Task: estimate the MACE-MPA-0 (machine-learned potential) result for Sr6CN2Te (No. 123).
Answer: volume 26.6 Å3/atom

Task: estimate the MACE-MPA-0 (machine-learned potential) result for Hf2CSi (R-3m) (at 8 GPa).
Answer: volume 14.9 Å3/atom

Task: estimate the MACE-MPA-0 (machine-learned potential) result for SnTiSr2O6 (No. 123) (P4/mmm order with 33% unlike pairs).
Answer: volume 13.0 Å3/atom

Q: What does GGA-PBE give for CuCo2AlO4 (C2/m) (at 12 GPa)?
A: The volume is 9.7 Å3/atom.

Task: estimate the PET-MAD-S 1.6 (machine-learned potential) result for Ga2MgGeN4 (No. 25) (-2% biaxial strain in the (001) plane).
Answer: volume 11.4 Å3/atom

Q: What does optB88-vdW give for paraguanajuatite (Bi2Se3)?
A: The volume is 29.5 Å3/atom.
When it is measured, the volume is 28.38 Å³/atom (diffraction).

Q: What does MACE-MPA-0+D3(BJ) (machine-learned potential) give for ordered Cd0.5Zn0.5Te (No. 186)?
A: The volume is 31.8 Å3/atom.

Q: What does GGA-PBE give for Sr2ZrSnO6 (C2/m)?
A: The volume is 13.9 Å3/atom.

Task: estimate the MACE-MPA-0 (machine-learned potential) result for M'-type TaLuO4 (remark: doubtful: it relaxed to a cell whose proportions differ from the given one's by over 8%).
Answer: volume 12.6 Å3/atom
In the lab, it shows a volume of 11.92 Å³/atom (diffraction).

Task: estimate the SevenNet-l3i5 (machine-learned potential) result for ordered In0.4Ga0.6Sb (No. 160) (-1% biaxial strain in the (0001) plane).
Answer: volume 32.2 Å3/atom

Task: estimate the PBE+D3(BJ) result for NbPBr (No. 187).
Answer: volume 19.7 Å3/atom

Task: estimate the GGA-PBEsol result for TiMoSi4 (Amm2).
Answer: volume 13.9 Å3/atom

Task: estimate the PET-OMat-S (machine-learned potential) result for Al2PtRh (No. 123).
Answer: volume 14.1 Å3/atom

Task: estimate the r²SCAN result for HfSiO4 (F-43m).
Answer: volume 22.8 Å3/atom
Measurements on HfSiO4 (I41/amd) find a volume of 10.73 Å³/atom (diffraction).

Task: estimate the PET-OMAD-S (machine-learned potential) result for SnGeSiN4 (No. 6) (-1% biaxial strain in the (001) plane).
Answer: volume 12.9 Å3/atom

Task: estimate the PET-OMat-S (machine-learned potential) result for Ti3IrSi4 (Pm) (-2% uniaxial strain along [001]).
Answer: volume 14.4 Å3/atom

Task: estimate the PET-OMat-S (machine-learned potential) result for ordered W0.875Mo0.125 (No. 115).
Answer: volume 16.4 Å3/atom

Q: What does GGA-PBEsol give for 2H delafossite CoAgO2 (+2.25% biaxial strain in the (0001) plane)?
A: The volume is 11.0 Å3/atom.

Task: estimate the PET-OMAD-S (machine-learned potential) result for Ta2CSi (No. 26) (remark: doubtful: it relaxed to a cell whose proportions differ from the given one's by over 8%).
Answer: volume 14.4 Å3/atom

Task: estimate the GFN1-xTB (tight binding) result for ordered In0.5Al0.5P0.25As0.75 (No. 160).
Answer: volume 24.2 Å3/atom

Q: What does PET-OMAD-S+D3(BJ) (machine-learned potential) give for AlGa2As3 (No. 156) (-1.5% biaxial strain in the (0001) plane)?
A: The volume is 21.6 Å3/atom.

Task: estimate the CHGNet 0.3.0 (machine-learned potential) result for alpha-ThSi2-type LaSi2.
Answer: volume 21.6 Å3/atom

Task: estimate the DFT-LDA result for ordered BaZr0.5Ti0.5O3 (No. 225) (-1% uniaxial strain along [110]).
Answer: volume 13.2 Å3/atom

Task: estimate the GGA-PBE result for ordered In0.5Ga0.5P0.5As0.5 (No. 160) (+1.5% biaxial strain in the (0001) plane).
Answer: volume 25.7 Å3/atom